Calculated properties

GdBi2O4Cl (space group P4/mmm) (under -3% of biaxial strain in the (001) plane) was studied in DFT-HSE06, where its calculated widest gap near the Fermi level equals 2.767 eV, its calculated gap between filled and empty levels equals 2.767 eV and its largest spin moment on one atom equals 6.889 μB. As measured, unstrained GdBi2O4Cl (P4/mmm) has a band gap of 2.34 eV (powder, diffuse reflectance).
Within DFT-HSE06, P incorporated on the Ge sublattice (P_Ge) in rutile GeO2 (1 out of 16) is found to have a calculated widest gap near the Fermi level of 3.325 eV and a calculated gap between filled and empty levels of 0.000 eV. Experiment gives undoped GeO2 (rutile, P42/mnm) a band gap of 4.6 eV.
Within DFT-HSE06, Ag substituting for Zn in Cu2ZnSiS4 (space group Pc) (1 in 4) is found to have a calculated widest gap near the Fermi level of 2.887 eV and a calculated gap between filled and empty levels of 0.000 eV. As measured, undoped Cu2ZnSiS4 (β) has an optical gap of 3.2 eV (powder, approximate, edge from α/β mixture, diffuse reflectance).
Within DFT-HSE06, Hf incorporated on the Zr sublattice (Hf_Zr) in a sheet of ordered Zr0.5Ti0.5S2 (1 out of 6) is found to have a calculated widest gap near the Fermi level of 1.308 eV and a calculated gap between filled and empty levels of 1.308 eV.
Within PBEsol+SOC, a neutral U-on-Ba antisite (U_Ba) in double perovskite Ba2UZnO6 (calculated in a cell of 40 atoms) (remark: doubtful: the moment doesn't fit the electron count, so bands are partly filled on this k-mesh) is found to have a calculated widest gap near the Fermi level of 1.326 eV and a calculated gap between filled and empty levels of 0.015 eV.
ordered Ga1.5Al0.5Se0.5Te2.5 (space group Cm, No. 8) was studied in DFT-HSE06, where its calculated widest gap near the Fermi level equals 1.241 eV and its calculated gap between filled and empty levels equals 1.241 eV.
Sb incorporated on the Be sublattice (Sb_Be) in wurtzite-derived BeSiN2 (1 out of 8) was studied in DD-r2SCANH, where its calculated widest gap near the Fermi level equals 2.353 eV, its calculated gap between filled and empty levels equals 1.776 eV and its net spin moment of the cell equals 1 μB.
Within DFT-HSE06, a neutral Sc-on-Y antisite (7-fold site) in La2Y2Sc2O9 (space group Cm) (30-atom cell) is found to have a calculated widest gap near the Fermi level of 5.413 eV and a calculated gap between filled and empty levels of 5.413 eV.
Within DD-RSH-CAM, scheelite-type SrMoO4 is found to have a calculated widest gap near the Fermi level of 7.302 eV and a calculated gap between filled and empty levels of 7.302 eV.
Within DFT (LDA), Mg2PdO4 (magnesium palladium oxide) (space group Cmmm, No. 65) is found to have a calculated widest gap near the Fermi level of 1.612 eV and a calculated gap between filled and empty levels of 1.612 eV.
Within r2SCAN+D3(BJ), Si substituting for P (site 1 of 2) in Ba3In2P4 (space group C2/c) (1 in 16) is found to have a calculated widest gap near the Fermi level of 0.855 eV and a calculated gap between filled and empty levels of 0.367 eV.
Within DFT-HSE06, Mn substituting for Cu in Cu2CdSnTe4 (space group I-42m) (6.25% Mn) is found to have a calculated widest gap near the Fermi level of 0.502 eV, a net spin moment of the cell of 5.998 μB and a largest spin moment on one atom of 4.450 μB.
InGa7P2As6 (space group Cm) was studied in M06-SX, where its calculated widest gap near the Fermi level equals 1.318 eV and its calculated gap between filled and empty levels equals 1.318 eV.
Within DD-RSH-CAM, Mg3Cd2ZnS6 (magnesium cadmium zinc sulfide) (space group P3m1, No. 156) is found to have a calculated widest gap near the Fermi level of 3.591 eV and a calculated gap between filled and empty levels of 3.591 eV.
A neutral Pb vacancy defect (Vac_Pb) (site 2 of 3) in MgPb3S3Se (space group P1, No. 1) (calculated in a cell of 32 atoms) was studied in DFT-PBEsol, where its calculated widest gap near the Fermi level equals 0.858 eV and its calculated gap between filled and empty levels equals 0.000 eV.
Within DD-PBE0, CdAl4As4S (space group R3m, No. 160) is found to have a calculated widest gap near the Fermi level of 2.295 eV and a calculated gap between filled and empty levels of 2.295 eV.
In incorporated on the Cd sublattice (In_Cd) in NaTlCdTe2 (sodium thallium cadmium telluride) (space group C2/m, No. 12) (1 out of 6) was studied in DFT-r2SCAN, where its calculated widest gap near the Fermi level equals 0.626 eV and its calculated gap between filled and empty levels equals 0.000 eV.
Sc4InAlN6 (space group Pmm2) was studied in DFT-HSE06, where its calculated widest gap near the Fermi level equals 1.674 eV and its calculated gap between filled and empty levels equals 1.674 eV.
ordered Cd0.4Zn0.6Se (space group R3m, No. 160) was studied in DFT-HSE06, where its calculated widest gap near the Fermi level equals 1.736 eV and its calculated gap between filled and empty levels equals 1.736 eV.
Mg substituting for Au in K4AuCuAs2 (space group C2/m) (1 in 4) was studied in r2SCAN50 (remark: doubtful: the cell isn't fully relaxed), where its calculated widest gap near the Fermi level equals 2.135 eV, its calculated gap between filled and empty levels equals 0.000 eV, its net spin moment of the cell equals 0.750 μB and its largest spin moment on one atom equals 0.056 μB.
Within DFT (LDA), a neutral Na-on-In antisite in NaCd2InS4 (space group I-42m) (32-atom cell) (remark: doubtful: the moment doesn't fit the electron count, so bands are partly filled on this k-mesh) is found to have a calculated widest gap near the Fermi level of 1.340 eV and a calculated gap between filled and empty levels of 0.000 eV.
Within DFT-PBEsol, a neutral In-on-Sc antisite (In_Sc) in Sc2InAl3N6 (scandium indium aluminum nitride) (space group P-3m1, No. 164) (calculated in a cell of 48 atoms) is found to have a calculated widest gap near the Fermi level of 1.384 eV and a calculated gap between filled and empty levels of 1.384 eV.
tetragonal BaTiO3 was studied in r2SCAN+D3(BJ), where its calculated widest gap near the Fermi level equals 2.237 eV and its calculated gap between filled and empty levels equals 2.237 eV. In experiments on it, the band gap is 3.2 eV (tetragonal).
KNa2YCl6 (potassium sodium yttrium chloride) (space group R3, No. 146) was studied in DFT-HSE06, where its calculated widest gap near the Fermi level equals 6.843 eV and its calculated gap between filled and empty levels equals 6.843 eV.
NaBeP (space group P-6m2) was studied in DFT-HSE06, where its calculated widest gap near the Fermi level equals 1.285 eV and its calculated gap between filled and empty levels equals 1.285 eV.
Within HSE06+D3(BJ), ordered In0.5Ga0.5S0.75Se0.25 (space group R3m, No. 160) is found to have a calculated widest gap near the Fermi level of 1.684 eV and a calculated gap between filled and empty levels of 1.684 eV.
Within r2SCAN+D3(BJ), P incorporated on the Se sublattice (P_Se) (site 1 of 3) in TiSn4S7Se3 (space group P3m1, No. 156) (11.1% P-doped) is found to have a calculated widest gap near the Fermi level of 0.416 eV and a calculated gap between filled and empty levels of 0.000 eV.
2H-YCuO2 (space group P63/mmc) was studied in r2SCAN+rVV10, where its calculated widest gap near the Fermi level equals 2.931 eV and its calculated gap between filled and empty levels equals 2.931 eV. In the lab, YCuO2 (phase not stated) shows an optical gap of 3.5 eV.
MgZn2S3 (space group I-4m2) was studied in DD-PBE0, where its calculated widest gap near the Fermi level equals 4.019 eV and its calculated gap between filled and empty levels equals 4.019 eV.
PdTeO3 (space group P21/m, No. 11) was studied in rVV10, where its calculated widest gap near the Fermi level equals 0.547 eV and its calculated gap between filled and empty levels equals 0.547 eV.
Within DD-RSH-CAM, a neutral Al-on-Sc antisite (Al_Sc) (site 1 of 2) in Sc3In2AlN6 (scandium indium aluminum nitride) (space group P-3m1, No. 164) (calculated in a cell of 36 atoms) is found to have a calculated widest gap near the Fermi level of 3.148 eV and a calculated gap between filled and empty levels of 3.148 eV.
Na5CuO2S (space group P4/mmm, No. 123) was studied in DFT-HSE06, where its calculated widest gap near the Fermi level equals 3.155 eV and its calculated gap between filled and empty levels equals 3.155 eV.